compound; symmetry; system; method; result; expt.
braggite (PdPt3S4); -; Pd_{S}× center, 32-site supercell, all Δμ = 0 relative to the elemental phases; PBEsol; defect formation enthalpy ΔHf 2.9 eV; -
hexagonal MoTe2 (molybdenum ditelluride); P63mc; free-standing 2D crystal, thickness of 3 layers; HSE06; theoretical direct gap Eg,dir 1.449 eV; bulk MoTe2 (P63/mmc): smallest direct gap = 1.06 eV (spectroscopic ellipsometry)